First-principles data

| compound | symmetry | system | method | remark | result | measured |
|---|---|---|---|---|---|---|
| Cu2TeBr6 | R-3 | - | r2SCAN+rVV10 | - | formation energy per atom -0.36 eV/atom | - |
| bismuth sulfobromide | Pnma | - | r2SCAN+rVV10 | - | ε_s 31.5 | - |
| ScCuBeP2 | P3m1 | - | r2SCAN | - | ρ_calc 3.99 g/cm3; energy above the convex hull of competing phases -17 meV/atom; E_coh per atom 4.55 eV/atom; DOS(E_F) 0.05 per eV per atom | - |
| Mn3AuZn | I4mm | - | r2SCAN | - | magnetic moment 0.73 μB per atom | - |
| LiSr2PdH6 | P4/mmm | no spin | r2SCAN | - | formation energy per atom -0.56 eV/atom | - |
| SrSeO3 | P21/m | - | r2SCAN+rVV10 | - | formation energy per atom -2.11 eV/atom | SrSeO3 (phase not stated): formation enthalpy = -250.4 kcal/mol (298 K) |
| La2MgSnO6 | P21/c | - | r2SCAN | - | ε_s 21.6 | static permittivity = 19.7 (powder, Hakki-Coleman microwave resonator) |
| pyrochlore Hg2Nb2O7 | - | - | HSE06 | - | theoretical electronic band gap 2.05 eV | band gap = 1.8 eV (n-type electrode) |
| Rb4K6Tl5Cl15 | Immm | - | r2SCAN+rVV10 | without LO-TO splitting | top zone-centre optical mode 182 1/cm | - |
| ordered Ba0.25Sr0.75Cu2O4 | Cmmm | temperature: 300 | Boltzmann equation in r2SCAN | - | κ_l,avg (300 K, phonon BTE, r2SCAN) 10.77 W/mK; lattice thermal conductivity along the least conductive direction at 300 K (BTE, r2SCAN) 2.60 W/mK; highest-to-lowest directional ratio of lattice thermal conductivity κ_l at 300 K obtained by solving the BTE with r2SCAN force constants 10.08; average phonon linewidth-to-frequency ratio at 300 K from the Boltzmann transport equation with r2SCAN 1.8 % | - |
| BaAlGeH | P3m1 | - | r2SCAN+rVV10 with independent particles and HSE06's gap, at long wavelengths | - | Δn(ω→0) in the IPA 0.351; static refractive index in the independent-particle approximation 3.46 | - |
| CeThO4 | P4/mmm | temperature: 300 | Boltzmann equation in PBEsol | - | average lattice thermal conductivity at 300 K (PBEsol) 11.6 W/mK | - |